Simulation summary

compound	symmetry	system	method	remark	result	observed
Ru4Ir5	I4/mmm	-	HSE06 hybrid DFT	-	lowest zone-centre optic mode frequency (negative when imaginary) 130.1 cm^-1	-
CaZrN2	R-3m	-	DFT (PBEsol)	-	CBM effective mass 0.24 m_0	-
Pt2B	Pnnm	16 GPa	PET-OMat-S (machine-learned potential)	-	atomic volume 13 Å^3/atom	-
CaNiF6	R-3	under biaxial strain of +2.4% in the (11-20) plane	DFT (PBEsol)	-	calculated minimum direct band gap 1.464 eV	-
Lu2Si2O7 (lutetium pyrosilicate)	C2/m	-	MACE-MPA-0 (machine-learned potential)	-	atomic volume 13 Å^3/atom	volume = 12.51 Å³/atom (293 K, diffraction)
CaTiH5	Imma	-	vdW-DF2	doubtful: it includes the strain energy of another functional's geometry	formation energy per atom -0.4 eV atom⁻¹	-
TaCu6Al5	Cmmm	under biaxial strain of +2.4% in the (001) plane	vdW-DF-cx	-	calculated energy gap 0.0 eV	-
SrB2PtO6	R-3	-3.6% (0001) biaxial strain, out-of-plane dimension fixed	HSE06 hybrid DFT	-	calculated energy gap 4.4 eV	-